Hg1 O4 W1 (I4$_1$/a) | r2SCAN | cell volume per atom 13 Å^3/atom [measured: Hg1 O4 W1 (C2/c): volume 13.47 Å³/atom (295 K, diffraction)]
Pb1 Sn1 Te2 (P4/mmm) | PET-OMAD-S (machine-learned potential) | cell volume per atom 32 Å^3/atom
InGa4AlN6 (P3), -1.5% uniaxial strain along [0001] | HSE06 | calculated min. direct gap 3.054 eV | median photon energy hν for optical transitions 9.003 eV
B2 Ti1 (P6/mmm), with the lattice vectors of CrB$_2$ | HSE06 | electronic DOS in a window of about ±0.2 eV centered on the Fermi energy 0.098 states/eV per atom | Hill-averaged shear modulus G$_H$ 325.8 GPa | polycrystalline Young's modulus (Hill) 737.9 GPa | C11 814.3 GPa | C12 88.39 GPa | C13 154.4 GPa [measured: unstrained B2 Ti1 (P6/mmm): shear modulus 241 GPa (ceramic, ultrasonic velocity), C11 654.4 GPa (single crystal, 300 K), C12 48.98 GPa (single crystal, 300 K); unstrained B2 Ti1 (hexagonal, P6/mmm): Young's modulus 560 GPa, C13 101 GPa]
Ca1 Ir1 Sn2 (Cmcm) | HSE06 | calculated E$_g$ 0.0 eV
Ge6 Mo1 V2 (C222) | r2SCAN+D3(BJ) | calculated E$_g$ 0.0 eV
Pt3 Ru1 (P4/nmm) | r2SCAN | cell length a 2.737 Å | cell length c 15.89 Å | crystallographic density D$_x$ 19.14 g/cc | average nearest-neighbor distance 2.704 Å | shortest bond length from Ru to its first coordination sphere 2.602 Å | first-shell Ru bond distance (max.) 2.764 Å
Fe1 Nb2 S6 (Cc) | LDA | calculated E$_g$ 0.0 eV
Pt1 Rh4 (I4/m) | PBEsol | cell volume per atom 14 Å^3/atom
Cl1 Cu2 N1 (P$\bar{6}$m2) | rev-vdW-DF2 | cell volume per atom 16 Å^3/atom
Au2 Ga1 Mg2 (Immm) | PBEsol | formation enthalpy -0.4 eV atom⁻¹
Ba4 O11 Zr4 (Amm2) | HSE12 | calculated min. direct gap 1.358 eV